gold by r2SCANh => aggregate shear modulus 19.0 GPa, effective isotropic Young modulus Y 54.7 GPa, polycrystalline Poisson's ratio ν 0.441, elastic stiffness coefficient c11 168 GPa, elastic stiffness coefficient c12 148 GPa, elastic stiffness coefficient c13 148 GPa [experimental value: shear modulus 28.2 GPa (polycrystal), Young's modulus 82.7 GPa (wrought), Poisson's ratio 0.42 (fcc), C11 190 GPa (fcc, 298 K), C12 159 GPa (fcc)]
gamma-Ni₃₁Si₁₂ by DFT (PBE) => aggregate shear modulus 67.0 GPa, effective isotropic Young modulus Y 181 GPa, polycrystalline Poisson's ratio ν 0.349, elastic stiffness coefficient c11 301 GPa, elastic stiffness coefficient c12 164 GPa, elastic stiffness coefficient c13 144 GPa [experimental value: Ni31Si12 (P321): Young's modulus 177 GPa (average in polycrystalline thin film)]
nickel orthovanadate (space group Cmce, #64) by vdW-DF-cx => aggregate shear modulus 65.2 GPa, effective isotropic Young modulus Y 170 GPa, polycrystalline Poisson's ratio ν 0.302, elastic stiffness coefficient c11 225 GPa, elastic stiffness coefficient c12 101 GPa, elastic stiffness coefficient c13 96.1 GPa
B32 LiIn by PBE0 => aggregate shear modulus 22.9 GPa, effective isotropic Young modulus Y 58.1 GPa, polycrystalline Poisson's ratio ν 0.270, elastic stiffness coefficient c11 53.5 GPa, elastic stiffness coefficient c12 36.3 GPa, elastic stiffness coefficient c13 36.3 GPa [experimental value: C11 55.89 GPa (single crystal, 293 K, ultrasonic), C12 41.69 GPa (single crystal, 293 K, ultrasonic)]
α-silver gallium oxide (space group R-3m, #166) by rev-vdW-DF2 => aggregate shear modulus 47.1 GPa, effective isotropic Young modulus Y 127 GPa, polycrystalline Poisson's ratio ν 0.354, elastic stiffness coefficient c11 233 GPa, elastic stiffness coefficient c12 84.0 GPa, elastic stiffness coefficient c13 74.0 GPa
aluminum by r2SCANh => aggregate shear modulus 45.4 GPa, effective isotropic Young modulus Y 118 GPa, polycrystalline Poisson's ratio ν 0.294, elastic stiffness coefficient c11 153 GPa, elastic stiffness coefficient c12 66.5 GPa, elastic stiffness coefficient c13 66.5 GPa [experimental value: shear modulus 26.1 GPa, Young's modulus 70.3 GPa (99% purity), Poisson's ratio 0.34 (bulk), C11 108.2 GPa (fcc), C12 60.41 GPa (single crystal, 300 K)]
rock-salt zirconium nitride (space group Fm-3m, #225) by PBE+D3 => aggregate shear modulus 157 GPa, effective isotropic Young modulus Y 394 GPa, polycrystalline Poisson's ratio ν 0.252, elastic stiffness coefficient c11 578 GPa, elastic stiffness coefficient c12 108 GPa, elastic stiffness coefficient c13 108 GPa [experimental value: shear modulus 160 GPa, Young's modulus 510 GPa (fcc), Poisson's ratio 0.25, C11 471 GPa (295 K, neutron scattering), C12 88 GPa (rock salt)]
phenacite (beryllium silicate) by vdW-DF3-opt2 => aggregate shear modulus 95.9 GPa, effective isotropic Young modulus Y 245 GPa, polycrystalline Poisson's ratio ν 0.276, elastic stiffness coefficient c11 314 GPa, elastic stiffness coefficient c12 136 GPa, elastic stiffness coefficient c13 87.9 GPa [experimental value: shear modulus 98.9 GPa (isotropic average of measured elastic constants), C11 341.9 GPa (phenacite, single crystal, 298 K), C12 148 GPa, C13 136 GPa (phenacite, single crystal, 298 K)]